First-principles data

formula & symmetry & lab value & functional & result \\
\hline
yttrium oxide & R-3c & Y2O3 (Ia-3): band gap 5.6 eV (approximate) & HSE & calculated least direct gap 6.16 eV; calculated band gap with spin-orbit coupling 6.05 eV \\
ordered MgTe$_{0.75}$S$_{0.25}$ & Pmm2 & - & HSE06+D3 & calculated least direct gap 2.78 eV; calculated band gap with spin-orbit coupling 2.59 eV; density 3.66 g/cm³; energy above competing phases 105 meV/atom \\
CaMo$_{2}$O$_{7}$ & P2$_{1}$ & - & HSE & calculated least direct gap 5.29 eV; calculated band gap with spin-orbit coupling 5.28 eV; density 3.00 g/cm³; energy above competing phases 47 meV/atom \\
Ca2ZnSi2O7 & P-421m & - & r²SCAN+rVV10 & calculated least direct gap 4.94 eV \\
Sb2AsSe2 & C2/m & - & HSE & calculated least direct gap 0.52 eV \\
AgBiF$_{4}$ & P4/mmm & - & r²SCAN0 & calculated least direct gap 5.05 eV; density 7.23 g/cm³; energy above competing phases 16 meV/atom \\
rhombohedral barium titanate & R3m & BaTiO3 (P4mm): smallest direct gap 3.05 eV (298 K, optical absorption) & HSE & calculated least direct gap 4.33 eV \\
GeSiTe$_{3}$ & P2$_{1}$/c & - & HSE & calculated least direct gap 1.77 eV; calculated band gap with spin-orbit coupling 1.56 eV \\
MgV$_{2}$O$_{5}$ & Cmcm & - & HSE & calculated least direct gap 3.86 eV \\
pyrochlore ytterbium stannate & - & - & HSE & calculated least direct gap 4.08 eV \\
MgTi2O5 & C2/c & MgTi2O5 (Cmcm): band gap 3.6 eV (298 K) & r²SCAN+U & calculated least direct gap 3.42 eV \\
rock-salt calcium oxide & Fm-3m & smallest direct gap 6.88 eV (NaCl structure, 2 K, at X), density 3.32 g/cm³ (lime, cubic) & r²SCAN0 & calculated least direct gap 6.86 eV; density 3.41 g/cm³; energy above competing phases -983 meV/atom \\
CdAlSbS & R3m & - & HSE & calculated least direct gap 1.03 eV; calculated band gap with spin-orbit coupling 0.82 eV \\
NaCaMnH$_{6}$ & F-43m & - & HSE & calculated least direct gap 2.69 eV \\
AuInSe$_{2}$ & I-42m & - & HSE & calculated least direct gap 2.72 eV; calculated band gap with spin-orbit coupling 2.22 eV \\
Rb$_{2}$TiP$_{2}$ & Ibam & - & HSE & calculated least direct gap 1.07 eV \\
ZnV2O6 & C2/m & smallest direct gap 2.6 eV (powder, diffuse reflectance); ZnV2O6 (C2): density 4350 kg/m³ & HSE & calculated least direct gap 4.15 eV; density 3.75 g/cm³; energy above competing phases 16 meV/atom \\
AgIn$_{3}$P$_{2}$Te$_{2}$ & P-4m2 & - & HSE & calculated least direct gap 0.73 eV; calculated band gap with spin-orbit coupling 0.57 eV \\
lithium tungstate-IV & - & Li2WO4 (R-3): optical gap 3.5 eV (indirect allowed Tauc fit, UV-Vis Kubelka-Munk Tauc plot) & HSE & calculated least direct gap 5.34 eV; calculated band gap with spin-orbit coupling 5.21 eV \\
RbKZnI$_{4}$ & P2$_{1}$/m & - & HSE & calculated least direct gap 4.20 eV \\
SrCd$_{2}$Cl$_{6}$ & P-31m & - & HSE & calculated least direct gap 5.52 eV \\
dilead molybdate & C2/m & density 7.1 g/cm³ (single crystal) & HSE & calculated least direct gap 4.27 eV; density 6.77 g/cm³; energy above competing phases -16 meV/atom \\
MgHg$_{2}$Te$_{3}$ & Cc & - & HSE & calculated least direct gap 1.05 eV \\
olivine-type Mg$_{2}$SiS$_{4}$ & Pnma & - & r²SCAN & calculated least direct gap 3.46 eV \\